Calculated properties

When anti-CdCl2-type yttrium hypocarbide is calculated with WC (remark: doubtful: it includes the strain energy of another functional's geometry), the formation energy is -0.36 eV per atom. When Sn substituting for Ga in LiAgGa2S4 (I-42m) (1 in 8) is calculated with r2SCAN, the lattice constant a is 5.342 Å, the lattice constant c is 11.83 Å, the mean distance from the doped site to its 4 nearest neighbours is 2.557 Å and the change in volume per atom is 2.640 %. We ran PBEsol+SOC on the CuNi2Co (11-20) surface (#166) (slab thickness = 4.9 Å) and found that its work function is 4.52 eV. We ran r2SCAN on the W3V2Ti2 (10-11) surface (#166) (slab thickness = 11.2 Å) and found that its work function is 3.65 eV. When Cu2AgLa8 (#12) is calculated with r2SCAN+SOC (remark: doubtful: it includes the strain energy of another functional's geometry), the formation energy is -0.11 eV per atom. When USiSe (I4/mmm) is calculated with HSE06, the density of states within about 0.2 eV of the Fermi level is 0.190 states/eV per atom, the spin polarisation near the Fermi level is 22.97 % and the largest spin moment on one atom is 1.868 μB. We ran PET-OMat-S (machine-learned potential) on SnPt4 (#87) and found that its formation energy is -0.22 eV per atom. When the MnMgP (100) surface (#129) (slab thickness = 9.3 Å) is calculated with PBEsol, the density of states within about 0.2 eV of the Fermi level is 0.556 states/eV per atom, the spin polarisation near the Fermi level is 9.04 % and the largest spin moment on one atom is 2.273 μB. We ran PBEsol on neutral V_{Ni} in GaNi2Ti2 (#127) (30-atom simulation cell, with respect to the elemental phases) and found that its formation energy is 1.06 eV. When the PtKO6I (11-20) surface (#149) (slab thickness = 5.2 Å) is calculated with HSE06, the surface energy is 0.99 J/m². When a (0001) slab of MgZrO3 (magnesium zirconium trioxide) (#148) (slab thickness = 9.4 Å) is calculated with r2SCAN+D3(BJ)-ATM, the electron affinity is 1.04 eV. We ran PBEsol on TaIrCu3Ni (R3m) and found that its formation energy is -0.18 eV per atom. When the (010) surface of Ta3Nb2Fe (Cmmm) (13.5 Å film) is calculated with PBEsol, the density of states within about 0.2 eV of the Fermi level is 0.985 states/eV per atom, the spin polarisation near the Fermi level is 6.40 % and the largest spin moment on one atom is 0.570 μB. When NiAl (nickel monoaluminide) (#156) is calculated with r2SCAN, the density of states within about 0.2 eV of the Fermi level is 0.550 states/eV per atom. We ran WC on the In2Ag3Au3 (11-20) surface (#156) (slab thickness = 5.9 Å) (remark: doubtful: it includes the strain energy of another functional's geometry) and found that its surface energy is 1.03 J/m². When ordered HfS1.25Se0.75 (#156) is calculated with DSH, the computed widest gap near the Fermi level is 1.636 eV and the computed gap between filled and empty levels is 1.636 eV. When In_{Mg} in AlAu4Sc2Mg (#166) (1/4 substitution) is calculated with r2SCAN+D3(BJ)-ATM, the density of states within about 0.4 eV of the Fermi level is 0.426 states/eV per atom. We ran HSE06 on neutral V_{S} in Al2SSe2 (#109) (supercell size: 30 atoms) and found that its computed widest gap near the Fermi level is 1.781 eV and its computed gap between filled and empty levels is 1.781 eV. We ran r2SCAN-L on ordered InTe0.5S0.5 (#46) and found that its volume is 29.9 Å³ per atom. We ran r2SCAN+D3(BJ) on HgTeSe2 (C2/m) and found that its formation energy is -0.13 eV per atom. In experiments on InP0.4As0.6 (alloy, F-43m), the band gap is 0.79 eV (film, 77 K, photoluminescence). When the ordered InP0.4As0.6 (100) surface (#119) (slab thickness = 8.5 Å) is calculated with HSE06, the computed band gap is 1.58 eV. We ran r2SCAN on a neutral Al-on-Rh antisite in RhCu2Al4 (Cmmm) (42-atom cell, from the pure elements) (remark: doubtful) and found that its formation energy is 3.12 eV. When neutral Ti_{Zr} in ZrTi2CrN4 (#123) (32-atom simulation cell, with respect to the elemental phases) is calculated with r2SCAN, the formation energy is -0.47 eV. We ran HSE06 on the Mo3GeSi5 (010) surface (#44) (slab thickness = 9.6 Å) (remark: doubtful: it includes the strain energy of another functional's geometry) and found that its surface energy is 3.13 J/m². We ran r2SCAN on the L12-ordered PtFe3 (311) surface (slab thickness = 5.5 Å) and found that its net magnetic moment is 2.44 μB per atom. In the lab, TiO2 (TiO2 (B), C2/m) shows a band gap of 3.0 eV (n-type). We ran r2SCAN+rVV10 on Bi substituting for Ti (5-fold site) in TiO2(B) (C2/m) (1 in 12) and found that its computed widest gap near the Fermi level is 1.421 eV and its computed gap between filled and empty levels is 0.305 eV. We ran HSE06 on La substituting for Ti in δ′-Ti2N (I41/amd) (1 in 20) and found that its substitution energy is 3.74 eV. When As_{Se} in VMo3S6Se2 (#44) (1/4 substitution) is calculated with HSE06+D3(BJ), the substitution energy is 1.75 eV. We ran v2-sregTM on the AgYSi (001) surface (#62) (slab thickness = 11.9 Å) and found that its density of states within about 0.2 eV of the Fermi level is 0.386 states/eV per atom. We ran PBEsol on a (010) film of Ca2VO4 (about 14 Å thick (on the ordered crystal's own axes)) and found that its ionization potential is 2.26 eV. We ran r2SCAN+rVV10 on Fe_{V} in V2MgP2O10 (#12) (1/6 substitution) (remark: doubtful: it includes the strain energy of another functional's geometry) and found that its substitution energy is 4.38 eV. When AlGa3SeTe5 (#8) is calculated with GAM (remark: doubtful: it includes the strain energy of another functional's geometry), the formation energy is -0.23 eV per atom.